Simulation summary

At the r2SCAN+rVV10 level, a (10-11) slab of BaSrSeS [R3m] (top layer half a plane of Ba, then S, from the bulk band edges) shows an ionization energy of 3.7 eV.
According to hybrid DFT (HSE06), the (010) surface of Mg2CdZn2Se5 [Imm2] (ending in ZnSe over MgSe, from the bulk band edges) has an ionization energy of 6.5 eV.
According to hybrid DFT (HSE06), a (0 0 1) slab of CaAl2O4-II (top layer O, then 2 O, from the bulk band edges) has an ionization energy of 7.9 eV.
According to DFT (r2SCAN), a (1 0 0) slab of CuCdVO4 [Cmcm] (top layer O, then CuCdVO2, from the bulk band edges) has an ionization energy of 5.0 eV.
At the hybrid DFT (HSE06) level, the (11-23) surface of TbFe3(BO3)4 [R32] (ending in half a plane of O over half a plane of Fe, B, 2 O, 2 O (out of 3 O), half a plane of B, Fe, 2 O, 2 O, B (out of BO) and 2 Fe, from the bulk band edges) (remark: 4f levels left out) shows an ionization energy of 8.0 eV.
According to r2SCAN+rVV10, a (0001) slab of rhombohedral WS2 (top layer S, then W, from the bulk band edges) has an ionization energy of 5.2 eV. When WS2 (R3m) is measured, the ionisation energy is 5.74 eV (film, 1 layer).
According to hybrid DFT (HSE06), a (1 0 1) slab of tetragonal spinel CuCr2O4 (top layer Cu, then 2 O, from the bulk band edges) has an ionization energy of 8.1 eV.
At the hybrid DFT (HSE06) level, a (1 1 0) slab of MgAl2SiN4 [I-42m] (top layer N, then 2 Al, from the bulk band edges) shows an ionization energy of 7.0 eV.
According to hybrid DFT (HSE06), a (0 1 0) slab of Sc(NH3)Br3 [P-1] (top layer Br, then Br, from the bulk band edges) has an ionization energy of 7.9 eV.
At the hybrid DFT (HSE06) level, the (10-2) surface of La3SbO3 [C2/m] (ending in 2 O over LaO, from the bulk band edges) shows an ionization energy of 3.1 eV.
According to DFT (r2SCAN), a (1 0 0) slab of α-KHF2 (top layer F, then KH, from the bulk band edges) has an ionization energy of 8.7 eV.
At the r2SCAN+rVV10 level, a (01-120) slab of HgGa4Sb4Te [R3m] (top layer HgGa4Sb4Te, then HgGa4Sb4Te, from the bulk band edges) shows an ionization energy of 4.8 eV.
According to hybrid DFT (HSE06), the (0001) surface of W3Se2S4 [P3m1] (ending in Se over W, Se and S, from the bulk band edges) has an ionization energy of 5.3 eV.
At the DFT (r2SCAN) level, a (1 1 -1) slab of La2W3O12 [C2/c] (top layer half a plane of O, then O, O, WO, half a plane of O and La, from the bulk band edges) shows an ionization energy of 8.8 eV.
According to hybrid DFT (HSE06), a (1 0 0) slab of Ba2ZnTeO6 [Fm-3m] (top layer ZnTeO4, then O, from the bulk band edges) has an ionization energy of 7.4 eV.
According to hybrid DFT (HSE06), the (11-20) surface of Na2Nb2(P2O7)3 [P63/m] (ending in 4 O over 2 O (out of P2O2), half a plane of O, 2 P (out of P2O2) and P4O, from the bulk band edges) has an ionization energy of 11.5 eV.